| formula | space group | system | theory | remark | result | lab value |
|---|---|---|---|---|---|---|
| KH2PO3S | Cm | +1% biaxial strain in the (010) plane | PBEsol | without LO-TO splitting | highest phonon wavenumber at q = 0 (without LO–TO splitting) 2274 1/cm | - |
| KFe2S6 | Fd-3m | - | RPBE | not the ground state | net magnetization 0.46 μB/atom | - |
| Pb2SnSe2Te | I4/mmm | - | PBE | - | E_form -0.52 eV atom⁻¹ | - |
| CdHgSe₄Zn₂ | P3m1 | P3m1 ordering, 10% unlike pairs | revPBE | doubtful: it includes the strain energy of another functional's geometry | E − E(P3m1 order, 20% unlike pairs) 0.156 meV per atom | - |
| cubic NbO₃Sr | - | (110)-plane biaxial strain: -2.25% | SevenNet-l3i5 (machine-learned potential) | - | volume per atom 13.4 Å3/atom | unstrained NbO3Sr (Pnma): volume 13.07 Å³/atom (diffraction) |
| C₄Hf₃W | Pm3̄m | - | PBE | - | density of states within about 0.2 eV of the Fermi energy 0.300 states/eV per atom | - |
| In2GaAlSb4 | P3m1 | -1.2% biaxial strain in the (0001) plane | PBEsol | without LO-TO splitting | highest phonon wavenumber at q = 0 (without LO–TO splitting) 310 1/cm | - |
| CoNiPt₂ | Cm | - | EAM (force field) | - | Hill-averaged shear modulus GH 57.86 GPa; VRH Young's modulus 159.7 GPa; Poisson's ratio (Voigt–Reuss–Hill average) 0.380; speed of sound (longitudinal, polycrystalline) 4.254 km/s; transverse sound velocity vt of the polycrystalline aggregate 1.870 km/s; Debye temperature ΘD from the average sound velocity 269.1 K | - |
| Nb2AsP | Cm | +1% uniaxial strain along [100] | PBE | - | elastic strain energy 0.962 meV per atom; uniaxial stress (+ tensile, − compressive) 1.989 GPa | - |
| GeSi | Cm | (010)-plane biaxial strain: -0.8% | MACE-MPA-0 (machine-learned potential) | without LO-TO splitting | highest phonon wavenumber at q = 0 (without LO–TO splitting) 409 1/cm | Si0.5Ge0.5 (diamond-type random alloy, Fd-3m): highest zone-centre phonon 490 cm⁻¹ (film, 300 K, Raman scattering) |
| HfSi4C5 | P3m1 | - | PBE | - | crystal density 5.042 g/cm³; average nearest-neighbor distance 1.927 angstrom; lattice parameter a 3.172 angstrom; lattice parameter c 13.26 angstrom; average distance from the Hf site to its 4 nearest neighbors 2.116 angstrom | - |
| cesium bromide | Pm3̄m | constrained to the TlBr lattice | PBEsol | - | bulk elastic modulus 51 GPa | unstrained CsBr (CsCl structure, Pm-3m): bulk modulus 15.9 GPa (298 K, adiabatic) |